Calculated properties

At the r2SCAN+rVV10 level, CsBaBi (Pnma, no. 62) shows an elastic shear modulus of 7 GPa and a Young's modulus of 19 GPa.
At the r²SCAN level, AgFeS2 (Pna21) shows an elastic shear modulus of 16 GPa and a Young's modulus of 44 GPa.
At the r2SCAN+rVV10 level, AgHg₂InTe₄ (P-42m, no. 111) shows an elastic shear modulus of 13 GPa and a Young's modulus of 36 GPa.
At the r²SCAN level, VPd₂Cu (Pmmm, no. 47) shows an elastic shear modulus of 76 GPa and a Young's modulus of 199 GPa.
According to r²SCAN, YMnNi₂Ge₂ (P-3m1, no. 164) has an elastic shear modulus of 65 GPa and a Young's modulus of 166 GPa.
According to r²SCAN, Nb₅Fe₄Pd (C2/m, no. 12) has an elastic shear modulus of 89 GPa and a Young's modulus of 230 GPa.
At the r²SCAN level, SrCaHf₂O₆ (Pmc2₁, no. 26) shows an elastic shear modulus of 98 GPa and a Young's modulus of 246 GPa.
At the r2SCAN+U level, Cu3InO6 (Cmmm) shows an elastic shear modulus of 74 GPa and a Young's modulus of 197 GPa.
According to r²SCAN, K₂PdH₄ (I4/mmm, no. 139) has an elastic shear modulus of 8 GPa and a Young's modulus of 22 GPa.
According to r²SCAN, NaFeCr₄S₈ (Cm, no. 8) has an elastic shear modulus of 32 GPa and a Young's modulus of 82 GPa.
At the r²SCAN level, Ti3MnFe4Co4AlSi3 (Fm-3m) shows an elastic shear modulus of 132 GPa and a Young's modulus of 330 GPa.
Measurements on Fe5Si3 (P63/mcm) find a Young's modulus of 225 GPa (polycrystal, 273 K, flexural resonance). According to r²SCAN, Fe5Si3 (Cmmm) has an elastic shear modulus of 154 GPa and a Young's modulus of 384 GPa.
At the r²SCAN level, BiRhO₃ (R3c, no. 161) shows an elastic shear modulus of 58 GPa and a Young's modulus of 155 GPa.
At the r2SCAN+U level, Cr₄NbW₂O₁₄ (P4₂nm, no. 102) shows an elastic shear modulus of 114 GPa and a Young's modulus of 294 GPa.
At the GGA-PBEsol level, Sc₂Mn₃Co (P6₃/mmc, no. 194) shows an elastic shear modulus of 68 GPa and a Young's modulus of 182 GPa.
At the r2SCAN+U level, Sr₈Ni₄O₁₅ (Pmmm, no. 47) shows an elastic shear modulus of 62 GPa and a Young's modulus of 158 GPa.
At the r²SCAN level, Sc₂SeS₂ (C2/m, no. 12) shows an elastic shear modulus of 40 GPa and a Young's modulus of 99 GPa.
At the r²SCAN level, SrCd₂Te₂O₇ (C2, no. 5) shows an elastic shear modulus of 28 GPa and a Young's modulus of 72 GPa.
According to r2SCAN+U, La₂Cu₂O₅ (Pbam, no. 55) has an elastic shear modulus of 59 GPa and a Young's modulus of 154 GPa.
According to r²SCAN, Hf₄Nb₂Mn₇ (R-3m, no. 166) has an elastic shear modulus of 85 GPa and a Young's modulus of 199 GPa.
At the r²SCAN level, NbMn₄Al₈ (I4/mmm, no. 139) shows an elastic shear modulus of 77 GPa and a Young's modulus of 188 GPa.
At the r²SCAN level, MnPt₄Ag (P4/mmm, no. 123) shows an elastic shear modulus of 67 GPa and a Young's modulus of 181 GPa.
According to r²SCAN, BaCa3TiAs4 (P-43n) has an elastic shear modulus of 24 GPa and a Young's modulus of 62 GPa.
At the r2SCAN+rVV10 level, NH₄Mo₂F₁₃ (P1, no. 1) shows an elastic shear modulus of 6 GPa and a Young's modulus of 17 GPa.
According to r2SCAN+U, Na-ordered P2-NaCo₂O₄ has an elastic shear modulus of 51 GPa and a Young's modulus of 131 GPa.
According to r²SCAN, CuZn₉O₁₀ (P1, no. 1) has an elastic shear modulus of 39 GPa and a Young's modulus of 107 GPa.
According to r2SCAN+rVV10, CsAsTe (I-4, no. 82) has an elastic shear modulus of 2 GPa and a Young's modulus of 7 GPa.
At the r2SCAN+rVV10 level, TlBaF5 (C2/c) shows an elastic shear modulus of 30 GPa and a Young's modulus of 80 GPa.
At the r²SCAN level, CrRu₃Si₂ (P-3m1, no. 164) shows an elastic shear modulus of 157 GPa and a Young's modulus of 394 GPa.
At the r²SCAN level, GeTcO4 (I41md) shows an elastic shear modulus of 114 GPa and a Young's modulus of 296 GPa.
According to r2SCAN+U, FeAlRh₂O₆ (P-6m2, no. 187) has an elastic shear modulus of 102 GPa and a Young's modulus of 267 GPa.
At the GGA-PBEsol level, Mn₈AsSe₇ (P-6m2, no. 187) shows an elastic shear modulus of 37 GPa and a Young's modulus of 88 GPa.